PET-OMat-S (machine-learned potential) run on Ni1 Sb1 Tm1 in F-43m, #216 finished: V/N = 21 Å³ per atom; vs expt.: volume = 20.26 Å³/atom (diffraction)
DFT (PBEsol) run on Al5 Ni2 Ta1 in I4/mmm, #139, Zr substituting for Ta, 1 in every 5 substituted finished: substitution energy = -1.2 eV